Computed values

1. ZrHf₃ (space group Pmm2, No. 25), biaxially strained by +1.2% in the (010) plane: PBEsol lowest optical phonon at the zone centre (negative if imaginary) 62.18 cm⁻¹
2. 14H-SiC: PET-MAD-S 1.6 (machine-learned potential) volume 10.4 Å³ per atom [lab value: volume 10.35 Å³/atom (diffraction)]